Simulation summary

| crystal | space group | system | functional | calculated bandgap [eV] | experiment |
|---|---|---|---|---|---|
| SnCdSSe | P-6m2 | at 4 GPa | LDA | 0.00 | - |
| PtCdH6 | R-3, No. 148 | P = 3 GPa | GW (G0W0@PBEsol) | 2.24 | - |
| NaAgLi2H8N4 | C2 | - | HSE06@PBE | 3.50 | - |
| Sr2ZrTiO6 | P4/mmm | - | r²SCAN | 2.26 | - |
| PbB2GeO6 | R-3, No. 148 | ε_biax = -1% in the (0001) plane | HSE06@PBE | 5.14 | - |
| MgGeO3 | R32 | +2.4% biaxial strain in the (0001) plane | HSE06 | 4.41 | unstrained MgGeO3 (Pbca): optical gap = 5.68 eV (polycrystal, 295 K, diffuse reflectance) |
| Co3IrSi8 | R-3m, No. 166 | P = 4 GPa | LAK | 0.00 | - |
| FeSi | F-43m | - | revPBE | 0.00 | FeSi (B20, P213): band gap = 0.05 eV (at low temperature, approximate) |